* Be2Cd2S3Te (R3m): HISS volume 21.6 Å³/atom
* WHfVO6 (P2): PBEsol volume 21.5 Å³/atom
* MgLi₂SnTe₄ (I-4), at 3 gigapascals: WC volume 29.7 Å³/atom
* TlVOBr₃Cl (P1): r2SCAN+rVV10 volume 24.6 Å³/atom
* Y₂MnV₃Al₄C₂ (Fmmm): MACE-MPA-0 (machine-learned potential) (remark: not the ground state) volume 15.5 Å³/atom
* ordered MgS₀.₅Te₀.₅ (R3m): MACE-MPA-0 (machine-learned potential) volume 28.7 Å³/atom
* 8H-silicon carbide, uniaxial strain ε = +1.5% along [0001]: r2SCAN volume 10.5 Å³/atom; vs measured: unstrained SiC (8-layer polytype, P63mc): volume 10.34 Å³/atom (diffraction)
* Al₃P₂As (Imm2), (100) plane strained biaxially by +1.5%: optB88-vdW volume 22.1 Å³/atom
* ordered Rb₀.₆K₀.₄I (Immm): r2SCAN volume 46.7 Å³/atom
* Zn₂Al₂Se₅ (P-3m1): rVV10 volume 23.3 Å³/atom
* full-Heusler TaFe₂Al (Fm-3m), at 16 gigapascals: LDA volume 11.5 Å³/atom
* Mo₆SnPt (Pm-3): LDA volume 15.4 Å³/atom
* stannite-type copper manganese tin sulfide, (110) plane strained biaxially by +1%: HSE06 volume 21.1 Å³/atom
* BSeCl (Amm2): r2SCAN+D3(BJ) volume 24.4 Å³/atom
* LaGaOSe2 (Pca21): SevenNet-l3i5 (machine-learned potential) volume 22.5 Å³/atom
* PdCu3 (Cmcm): AM05 volume 12.3 Å³/atom; vs measured: PdCu3 (P4/mmm): volume 12.50 Å³/atom (diffraction)